According to rigid-ion Morse (force field), CaSr2O3 [P-3m1] (-0.5% biaxial strain parallel to (0001)) (remark: without LO-TO splitting) has an ω_max(Γ) of 510 cm^-1.
At the rVV10 level, stibnite antimony trisulfide [Pnma] (biaxially strained by +4.5% in the (001) plane, cell otherwise fixed) (remark: without LO-TO splitting) shows an ω_max(Γ) of 309 cm^-1.
According to PET-MAD-S 1.6+D3(BJ) (machine-learned potential), In4Te2SeS [R3m] has a bulk elastic modulus of 28 GPa.
According to DFT-HSE06, VW3CN [Imm2] (+1.5% biaxial strain parallel to (010)) has a density of states within about 0.2 eV of the Fermi energy of 0.256 states/eV per atom, a strain-induced change in total energy of 12.56 meV atom⁻¹ and an average in-plane stress (tensile positive) of 11.23 GPa.
At the PET-MAD-S 1.6 (machine-learned potential) level, Cd5HgS2Te4 [P3m1] shows a lowest q = 0 optical phonon frequency ν_opt (minus sign if imaginary) of 15.20 cm^-1, an orientation-averaged phonon thermal conductivity at 300 K of 1.267 W/m·K, a κ_L (⊥ c, 300 K) of 1.327 W/m·K, a κ_L along the c axis at 300 K of 1.147 W/m·K and a direction-averaged lattice contribution to the thermal conductivity at 300 K with every element isotopically pure of 1.276 W/m·K.
According to DFT (LDA), TaIrCoAl [R3m] (-3% biaxial strain in the (110) plane, other dimensions held) has a largest atomic spin magnetic moment of 1.029 μ_B.
At the DFT (LDA) level, InK2TlCl4 [P2/m] (remark: without LO-TO splitting) shows an ω_max(Γ) of 163 cm^-1.
According to DFT-PBEsol, Sc4Ba3O9 [R-3m] (remark: without LO-TO splitting) has an ω_max(Γ) of 723 cm^-1.
According to DFT-r2SCAN, Rb2PdSe2 [Immm] has a lowest q = 0 optical phonon frequency ν_opt (minus sign if imaginary) of 53.80 cm^-1, an orientation-averaged phonon thermal conductivity at 300 K of 2.183 W/m·K and a direction-averaged lattice contribution to the thermal conductivity at 300 K with every element isotopically pure of 2.209 W/m·K.
According to HISS, TiSrSi2O7 [Cmcm] (+1.5% [001] uniaxial strain, lateral dimensions fixed) has a calculated band gap of 6.83 eV.
At the evGW@r²SCAN level, GeSnS3Se [Pm] shows a calculated direct gap E_g,dir of 1.725 eV.
At the DFT-r2SCAN level, CdMgSTe [Pmm2] (-3% biaxial strain parallel to (001)) shows a volume per atom of 28.3 A^3/atom.
At the rev-vdW-DF2 level, Hf4GeC2P [P-6m2] shows a density of states within about 0.2 eV of the Fermi energy of 0.312 states/eV per atom.
At the MACE-MPA-0 (machine-learned potential) level, FeMoCr2 [Fm-3m] (lattice fixed to that of V2MoFe) (remark: without LO-TO splitting) shows an ω_max(Γ) of 213 cm^-1.
At the DFT-r2SCAN level, AuK2F [R-3m] (lattice fixed to that of Rb2AuF) shows a mean nearest-neighbour distance of 3.019 Å and an average K-site bond length (3 nearest neighbors) of 2.900 Å.
At the DFT-r2SCAN level, Ru5CoWTa [Immm] shows a mass density of 13.90 g/cm^3, a mean nearest-neighbour distance of 2.696 Å, a unit-cell parameter a of 5.397 Å, a lattice parameter b of 5.398 Å, a lattice constant c of 7.619 Å and an average bond length from Ta to its 12 closest atoms of 2.697 Å.
At the rVV10 level, VMoS3Te [P3m1] shows a unit-cell parameter a of 3.310 Å, a lattice constant c of 12.73 Å, a mass density of 5.095 g/cm^3 and a mean nearest-neighbour distance of 2.465 Å.
At the DFT-r2SCAN level, TiNb2SiC4 [P3m1] shows an enthalpy of formation of -0.13 eV per atom.
According to OFR2, ScZn2 [P6/mmm] (-2% biaxial strain in the (0001) plane) has a volume per atom of 16.4 A^3/atom.
According to r²SCAN+SOC, AlGaHgSc [Pmmm] has a density of states within about 0.2 eV of the Fermi energy of 0.316 states/eV per atom and a mean magnitude of the group velocity on the Fermi surface of 7.957 10⁵ m/s.
At the r²SCAN+D3(BJ) level, Pt2TiZrSi2 [P-4m2] (-0.8% biaxial strain parallel to (100)) shows a volume per atom of 17.5 A^3/atom.
According to DFT-PBEsol, GaInN2 [R-3m] (remark: without LO-TO splitting) has an ω_max(Γ) of 565 cm^-1.
At the B3LYP level, MoLuO4I [C2/m] shows a volume per atom of 19.5 A^3/atom.
At the DFT-PBEsol level, Mg3Cd2S2Te3 [R3m] shows a volume per atom of 29.4 A^3/atom.
According to r²SCAN+SOC, Pd2Nb3Hf3 [Immm] has a density of states within about 0.4 eV of the Fermi energy of 0.831 states/eV per atom.
According to DFT-PBEsol, BaS3 (barium trisulfide) [Aea2] (-1.2% uniaxial deformation along [010]) has a volume per atom of 27.0 A^3/atom. In experiments on unstrained BaS3 (P21212), the volume is 24.16 Å³/atom (diffraction).
According to DFT-HSE06, TaYAs [I4/mmm] (+2.25% biaxial strain parallel to (001)) (remark: without LO-TO splitting) has an ω_max(Γ) of 209 cm^-1.
At the PET-OMAD-S (machine-learned potential) level, GaAlTa8Ge2 [P422] (+2.4% biaxial strain parallel to (001)) shows a volume per atom of 17.0 A^3/atom.
According to DFT-r2SCAN, Ni3Sn [P63/mmc] (-1.6% biaxial strain in the (10-10) plane) (remark: without LO-TO splitting) has an ω_max(Γ) of 290 cm^-1.
At the WC level, Mn3Si [Fm-3m] (-2.4% uniaxial strain along [001]) shows a net spin moment of 0.30 μB/atom.
At the r²SCAN+D3(BJ) level, WMo3Se7Te [P3m1] (at 4.5 GPa) shows a unit-cell parameter a of 3.281 Å, a lattice constant c of 25.14 Å, a mass density of 8.165 g/cm^3, a mean nearest-neighbour distance of 2.526 Å and an average W-site bond length (6 nearest neighbors) of 2.518 Å.
At the DFT (LDA) level, Sc4PSb3 [Cmmm] shows a lowest q = 0 optical phonon frequency ν_opt (minus sign if imaginary) of 83.74 cm^-1.